Calculated properties

Formula & Space group & System & measured & Theory & Remark & Result \\
\hline
Ga3Al2P2As3 & Cm & neutral As vacancy (next to 3 Al and 1 Ga), 30-atom cell & - & HSE06 & doubtful: a hybrid seldom loses a moment, so this one has probably kept a false state from its start & theoretical largest eigenvalue gap in the neighborhood of the Fermi level 1.136 eV; theoretical gap between the highest occupied and lowest unoccupied levels 0.000 eV; net μ_spin per cell 0.000 Bohr magnetons; largest local spin magnetic moment μ_spin 0.000 Bohr magnetons \\
triclinic Cs2MnSnTe4 & #2 & - & - & HSE06 & - & theoretical largest eigenvalue gap in the neighborhood of the Fermi level 1.656 eV; theoretical gap between the highest occupied and lowest unoccupied levels 1.656 eV; largest local spin magnetic moment μ_spin 4.601 Bohr magnetons \\
LiMnBO3 & P-6 & neutral O vacancy (site 3 of 3), 36-atom cell & - & r2SCAN+rVV10 & not the ground state & theoretical largest eigenvalue gap in the neighborhood of the Fermi level 2.153 eV; theoretical gap between the highest occupied and lowest unoccupied levels 2.153 eV \\
cubic Sr4As2Te & #227 & - & - & TASK & - & theoretical largest eigenvalue gap in the neighborhood of the Fermi level 2.846 eV; theoretical gap between the highest occupied and lowest unoccupied levels 2.846 eV \\
monoclinic BaHf2O5 & #12 & point defect S_O (site 5 of 8), substitution level 1/30 & - & HSE06 & - & theoretical largest eigenvalue gap in the neighborhood of the Fermi level 4.168 eV; theoretical gap between the highest occupied and lowest unoccupied levels 4.168 eV \\
SiO2 & Pnnm & N substituting for O (site 1 of 3), 3.12% N & undoped SiO2 (quartz, P3121): band gap = 9.0 eV (approximate) & DD-RSH-CAM & doubtful & theoretical largest eigenvalue gap in the neighborhood of the Fermi level 7.301 eV \\
FrLiMgTe2 & I-4m2 & neutral Mg vacancy, 25-atom cell & - & HSE06 & - & theoretical largest eigenvalue gap in the neighborhood of the Fermi level 2.378 eV; theoretical gap between the highest occupied and lowest unoccupied levels 0.205 eV; net μ_spin per cell 2 Bohr magnetons; largest local spin magnetic moment μ_spin 0.307 Bohr magnetons \\
rhombohedral Sc7NiCl12 & #148 & - & - & HSE06 & doubtful & theoretical largest eigenvalue gap in the neighborhood of the Fermi level 0.958 eV \\
Ga4P3As & I-42m & - & GaP0.75As0.25 (alloy, F-43m): band gap = 2.12 eV (300 K, indirect, single-crystal epitaxial film, optical measurement) & AK13 & - & theoretical largest eigenvalue gap in the neighborhood of the Fermi level 2.341 eV; theoretical gap between the highest occupied and lowest unoccupied levels 2.341 eV \\
tetragonal AgIn3P2Se2 & #115 & point defect Si_P, substitution level 1/8 & - & r2SCAN & - & theoretical largest eigenvalue gap in the neighborhood of the Fermi level 0.417 eV; theoretical gap between the highest occupied and lowest unoccupied levels 0.000 eV \\
tetragonal Sr2SnO4 & #138 & point defect Mo_Sn, substitution level 1/4 & undoped Sr2SnO4 (Cmce): optical gap = 4.6 eV (roughly, at an unstated temperature, by optical absorption) & HSE06 & - & theoretical largest eigenvalue gap in the neighborhood of the Fermi level 1.936 eV; theoretical gap between the highest occupied and lowest unoccupied levels 1.780 eV; net μ_spin per cell 2 Bohr magnetons \\
monoclinic Sr2CoZnO2Se2 & #8 & - & - & HSE06 & - & theoretical largest eigenvalue gap in the neighborhood of the Fermi level 3.039 eV; theoretical gap between the highest occupied and lowest unoccupied levels 3.039 eV; largest local spin magnetic moment μ_spin 2.421 Bohr magnetons \\
β-HgS & #216 & point defect Te_Hg, substitution level 1/16 & HgS (F-43m): optical gap = 0.54 eV (film, absorption edge from transmission and reflection) & r2SCAN & - & theoretical largest eigenvalue gap in the neighborhood of the Fermi level 0.337 eV; theoretical gap between the highest occupied and lowest unoccupied levels 0.000 eV \\
cubic CuBC4N4 & #215 & - & - & HSE12s & - & theoretical largest eigenvalue gap in the neighborhood of the Fermi level 5.119 eV; theoretical gap between the highest occupied and lowest unoccupied levels 5.119 eV \\
orthorhombic InAl3P2Sb2 & #35 & point defect Ge_Sb, substitution level 1/8 & - & PBEsol & - & theoretical largest eigenvalue gap in the neighborhood of the Fermi level 0.230 eV; theoretical gap between the highest occupied and lowest unoccupied levels 0.000 eV \\
monoclinic Mg3Cd5S6Se2 & #8 & point defect Mg_i^0, 32-site supercell & - & SCAN0 & - & theoretical largest eigenvalue gap in the neighborhood of the Fermi level 2.347 eV; theoretical gap between the highest occupied and lowest unoccupied levels 2.347 eV \\